Computed values

compound & space group & system & method & remark & result & observed \\
\hline
MoAl & Fd-3m & - & vdW-DF2 & - & volume 16 Å³ per atom & - \\
ScNiSn & P63mc & - & DFT (PBEsol) & - & density of states within about 0.2 eV of the Fermi level 0.736 states/eV per atom; shear modulus (Hill average) 47.56 GPa; Young's modulus (Hill average) 124.0 GPa; elastic constant C11 195.1 GPa; elastic constant C12 112.3 GPa; elastic constant C13 70.53 GPa & - \\
ordered LuTe0.5S0.5 & R-3m, no. 166 & - & hybrid DFT (HSE06) & - & lowest optical phonon at the zone centre (negative if imaginary) 101.5 cm⁻¹ & - \\
Ba2MgCd3Ge4 & C222, no. 21 & -1% biaxial strain in the (001) plane & PBEsol+D3(BJ) & - & calculated band gap 0.0 eV & - \\
ScAlN2 & P3m1 & -0.8% biaxial strain in the (0001) plane & DFT (r2SCAN) & - & lattice constant a 3.279 Å; lattice constant c 10.56 Å; density 3.377 g/cm³; mean distance to the nearest neighbour 1.950 Å; shortest distance from Sc to its first shell of neighbours 2.022 Å; longest distance from Sc to its first shell of neighbours 2.157 Å & - \\
BaSnAs & P21/m, no. 11 & - & DFT (PBEsol) & doubtful: it relaxed to a cell whose proportions differ from the given one's by over 8% & lowest optical phonon at the zone centre (negative if imaginary) 31.73 cm⁻¹ & - \\
ordered W0.75Mo0.25Se2 & P-6m2, no. 187 & -1.2% biaxial strain in the (0001) plane & GFN1-xTB (tight binding) & doubtful: it relaxed to a cell whose proportions differ from the given one's by over 8%; without LO-TO splitting & highest zone-center phonon 314 cm⁻¹ & - \\
Pd2InF8 & C2/m, no. 12 & - & vdW-DF-cx & - & density of states within about 0.4 eV of the Fermi level 0.235 states/eV per atom & - \\
Pb5Se4Te & C2/m & - & DFT (r2SCAN) & - & lowest optical phonon at the zone centre (negative if imaginary) 17.28 cm⁻¹ & - \\
MgZrSiO5 & Cc, no. 9 & - & MACE-MPA-0 (machine-learned potential) & - & bulk modulus 107 GPa & - \\
AgSb2F12 & P-1 & - & HSE06+D3(BJ) & - & volume 15 Å³ per atom & volume 14.65 Å³/atom (diffraction) \\
Al4GaP4As & Imm2 & - & vdW-DF-cx & doubtful: it includes the strain energy of another functional's geometry & formation energy -0.5 eV per atom & - \\
ordered Ga0.6In0.4Bi & I-4m2, no. 119 & - & PET-OMAD-S (machine-learned potential) & - & formation energy 0.1 eV per atom & - \\
hexagonal Ga2S3 & P61, no. 169 & - & DFT (PBEsol) & without LO-TO splitting & highest zone-center phonon 394 cm⁻¹ & Ga2S3 (Cc): highest zone-centre phonon 411 cm⁻¹ (powder, infrared spectroscopy) \\
ZrSnSSe3 & P3m1, no. 156 & at 2 GPa & PET-MAD-S 1.6+D3(BJ) (machine-learned potential) & without LO-TO splitting & highest zone-center phonon 310 cm⁻¹ & - \\
Sr2ZnO3 & Immm, no. 71 & - & BEEF-vdW & - & calculated smallest direct gap 1.539 eV & - \\